Simulation summary

- AgInSnTe4 (space group I-4): DFT-HSE06 a 6.318 Å, unit cell dimension c 12.33 Å, volumetric mass density 5.748 g/cm³, ⟨d_NN⟩ 2.785 Å
- cubic PbSrBiSbO6 (space group F-43m, No. 216): DFT-HSE06 a 8.472 Å, volumetric mass density 7.882 g/cm³, ⟨d_NN⟩ 2.207 Å
- C6H4N2O4 (space group P21/c): HSE06+D3 (remark: doubtful: the cell may not be fully relaxed) a 5.580 Å, unit cell dimension c 12.13 Å, cell angle beta (conventional cell) 115.1 degrees; vs measured: a = 5.684 Å (single crystal, single-crystal diffraction, on the paper's own axes)
- monoclinic AgBi2F8 (space group C2/m, No. 12): DFT-PBEsol a 14.84 Å, unit-cell parameter b 3.598 Å, unit cell dimension c 5.840 Å, volumetric mass density 7.556 g/cm³, ⟨d_NN⟩ 2.294 Å, cell angle beta (conventional cell) 107.1 degrees
- ZrAl3-type Pd3In: DFT-r2SCAN a 4.089 Å, unit cell dimension c 15.36 Å, volumetric mass density 11.23 g/cm³, ⟨d_NN⟩ 2.799 Å, minimum first-shell coordination distance d_min of Pd 2.794 Å, maximum distance from Pd to its first-shell neighbors 2.891 Å
- triclinic C6H2B2Cl2Se4 (space group P-1, No. 2): r²SCAN+D3(BJ) a 4.107 Å, unit-cell parameter b 7.288 Å, unit cell dimension c 10.41 Å, volumetric mass density 2.620 g/cm³, ⟨d_NN⟩ 1.528 Å, minimum first-shell coordination distance d_min of Se 1.895 Å
- cubic TiMn2 (space group Fd-3m, No. 227), tetrahedral spin order: DFT-PBEsol a 6.632 Å, volumetric mass density 7.184 g/cm³, ⟨d_NN⟩ 2.480 Å
- tetragonal Sr3Sc2Cu2O5Se2 (space group I4/mmm, No. 139): DFT-r2SCAN a 4.111 Å, unit cell dimension c 26.68 Å, volumetric mass density 5.288 g/cm³, ⟨d_NN⟩ 2.306 Å
- diamond cubic tin: DFT-r2SCAN a 6.566 Å, volumetric mass density 5.570 g/cm³, ⟨d_NN⟩ 2.843 Å, d_min(Sn–any atom) 2.843 Å; vs measured: a = 6.489 Å (α (gray tin, diamond cubic), 298 K), density 5.75 g/cm³ (gray tin)
- monoclinic H6InGaN2F6 (space group Cm, No. 8), (001) in-plane biaxial strain of +2%: DFT-r2SCAN a 9.925 Å, unit-cell parameter b 5.807 Å, unit cell dimension c 5.603 Å, volumetric mass density 3.421 g/cm³, ⟨d_NN⟩ 1.471 Å, minimum first-shell coordination distance d_min of H 1.021 Å
- Ag12Al5Zn (space group P-62m): DFT-r2SCAN (remark: doubtful: the k-mesh, or the interpolation on it, may be too coarse) a 7.714 Å, unit cell dimension c 5.721 Å
- MnP-type WP (space group Pnma), +1.5% uniaxial strain along [010]: DFT-r2SCAN a 5.723 Å, unit-cell parameter b 3.318 Å, unit cell dimension c 6.183 Å, volumetric mass density 12.15 g/cm³, ⟨d_NN⟩ 2.459 Å, minimum first-shell coordination distance d_min of W 2.459 Å; vs measured: WP (MnP-type orthorhombic, Pnma): a = 5.722, b = 3.243, c = 6.211 Å (300 K, Pnma setting, powder X-ray diffraction, on the paper's own axes); unstrained WP (Pnma): density 12.365 g/cm³ (X-ray)
- Sc6WO12 (space group R-3): DFT-r2SCAN a 9.269 Å, unit cell dimension c 8.753 Å, volumetric mass density 4.938 g/cm³, ⟨d_NN⟩ 2.000 Å, minimum first-shell coordination distance d_min of O 1.927 Å, maximum distance from O to its first-shell neighbors 2.217 Å; vs measured: a = 9.321, c = 8.82 Å (diffraction)
- tetragonal Pb3CdSe4 (space group I4/mmm, No. 139), external pressure of 2 GPa: DFT-r2SCAN a 6.029 Å, unit cell dimension c 11.89 Å, volumetric mass density 8.070 g/cm³, ⟨d_NN⟩ 2.905 Å, minimum first-shell coordination distance d_min of Pb 2.972 Å, maximum distance from Pb to its first-shell neighbors 3.165 Å
- tetragonal Mn4Ni5 (space group I4/mmm, No. 139): DFT-PBEsol (remark: not the ground state) a 7.474 Å, unit cell dimension c 3.600 Å, volumetric mass density 8.476 g/cm³, ⟨d_NN⟩ 2.439 Å, minimum first-shell coordination distance d_min of Ni 2.413 Å, maximum distance from Ni to its first-shell neighbors 2.538 Å
- rhombohedral Co2AgCu (space group R-3m, No. 166), magnetic configuration: parallel: DFT-PBEsol a 2.581 Å, unit cell dimension c 25.72 Å, volumetric mass density 9.713 g/cm³, ⟨d_NN⟩ 2.520 Å
- rhombohedral Nb2RuCo3 (space group R-3m, No. 166): DFT-r2SCAN a 4.768 Å, unit cell dimension c 12.03 Å, volumetric mass density 9.749 g/cm³, ⟨d_NN⟩ 2.530 Å
- SrAuAs (space group P-6m2), at 2 GPa: DFT-r2SCAN a 4.451 Å, unit cell dimension c 12.64 Å, volumetric mass density 8.262 g/cm³, ⟨d_NN⟩ 2.812 Å, minimum first-shell coordination distance d_min of Sr 3.293 Å, maximum distance from Sr to its first-shell neighbors 3.360 Å
- VCrPt6 (space group P4/mmm): DFT-r2SCAN a 5.501 Å, unit cell dimension c 3.904 Å, volumetric mass density 17.90 g/cm³, ⟨d_NN⟩ 2.732 Å, minimum first-shell coordination distance d_min of Cr 2.751 Å, maximum distance from Cr to its first-shell neighbors 2.773 Å
- rhombohedral TiSn2S3Se3 (space group R3, No. 146), uniaxial strain ∥ [11-20]: -1%: HSE06+D3 a 6.369 Å, unit cell dimension c 18.55 Å, volumetric mass density 4.760 g/cm³, ⟨d_NN⟩ 2.510 Å, minimum first-shell coordination distance d_min of Se 2.626 Å, maximum distance from Se to its first-shell neighbors 2.667 Å
- TiNb3CN3 (space group R3m), -1.5% biaxial strain in the (10-10) plane: DFT-r2SCAN a 3.124 Å, unit cell dimension c 30.01 Å, volumetric mass density 7.578 g/cm³, ⟨d_NN⟩ 2.144 Å, minimum first-shell coordination distance d_min of Ti 2.075 Å, maximum distance from Ti to its first-shell neighbors 2.214 Å
- orthorhombic Nb15Co (space group Cmmm, No. 65): DFT-r2SCAN a 6.521 Å, unit-cell parameter b 9.367 Å, unit cell dimension c 9.150 Å, volumetric mass density 8.631 g/cm³, ⟨d_NN⟩ 2.780 Å, minimum first-shell coordination distance d_min of Nb 2.729 Å
- cubic ZrIrCuIn (space group F-43m, No. 216): DFT-r2SCAN a 6.476 Å, volumetric mass density 11.29 g/cm³, ⟨d_NN⟩ 2.804 Å
- ZrMo2O8 (space group C2/m), -0.8% uniaxial strain along [001]: r²SCAN+D3(BJ) a 9.777 Å, unit-cell parameter b 6.026 Å, unit cell dimension c 5.402 Å, volumetric mass density 4.300 g/cm³, ⟨d_NN⟩ 1.790 Å, minimum first-shell coordination distance d_min of O 1.717 Å; vs measured: unstrained ZrMo2O8 (phase not stated): density 3.9 g/cm³
- K2VCl3F (space group Immm), no spin: DFT-r2SCAN a 4.005 Å, unit-cell parameter b 4.831 Å, unit cell dimension c 16.06 Å, volumetric mass density 2.720 g/cm³, ⟨d_NN⟩ 2.523 Å
- NpCu4Al8 (space group I4/mmm), +3% biaxial strain in the (001) plane: DFT-PBEsol a 9.001 Å, unit cell dimension c 4.970 Å, volumetric mass density 5.832 g/cm³, ⟨d_NN⟩ 2.636 Å, minimum first-shell coordination distance d_min of Np 3.119 Å, maximum distance from Np to its first-shell neighbors 3.416 Å
- cubic Ca8Co (space group Fm-3m, No. 225): DFT-r2SCAN a 11.14 Å, volumetric mass density 1.823 g/cm³, ⟨d_NN⟩ 2.979 Å
- TlSe-type InGaSe2, initial space group I4/mcm: DFT-r2SCAN a 8.121 Å, unit cell dimension c 6.328 Å, volumetric mass density 5.451 g/cm³, ⟨d_NN⟩ 2.615 Å, d_min(Ga–any atom) 2.432 Å; vs measured: a = 8.051, c = 6.317 Å (X-ray diffraction)
- monoclinic Pb2Cd2ZnSe5 (space group Cm, No. 8): DFT-HSE06 a 13.79 Å, unit-cell parameter b 4.283 Å, unit cell dimension c 11.96 Å, volumetric mass density 5.913 g/cm³, ⟨d_NN⟩ 2.620 Å, cell angle beta (conventional cell) 119.1 degrees
- C4H4GaI3N2 (space group P-1), +0.8% biaxial strain in the (001) plane: r²SCAN+D3(BJ) a 7.253 Å, unit-cell parameter b 9.440 Å, unit cell dimension c 9.422 Å, volumetric mass density 3.192 g/cm³, ⟨d_NN⟩ 1.496 Å, minimum first-shell coordination distance d_min of H 1.082 Å; vs measured: C4H4GaI3N2 (P-1): a = 7.149, b = 9.399, c = 9.517 Å (single crystal, 123 K, single-crystal X-ray diffraction, on the paper's own axes)
- monoclinic Mg2Pd5Ag3Au2 (space group Cm, No. 8), external pressure of 7.5 GPa: DFT-r2SCAN a 11.82 Å, unit-cell parameter b 3.985 Å, unit cell dimension c 8.746 Å, volumetric mass density 11.71 g/cm³, ⟨d_NN⟩ 2.744 Å, minimum first-shell coordination distance d_min of Au 2.740 Å
- hexagonal dinickel germanide (Ni2Ge) (space group P-62m, No. 189), (0001) in-plane biaxial strain of -2%: DFT-r2SCAN a 6.350 Å, unit cell dimension c 3.024 Å, volumetric mass density 8.961 g/cm³, ⟨d_NN⟩ 2.352 Å, minimum first-shell coordination distance d_min of Ge 2.310 Å, maximum distance from Ge to its first-shell neighbors 2.490 Å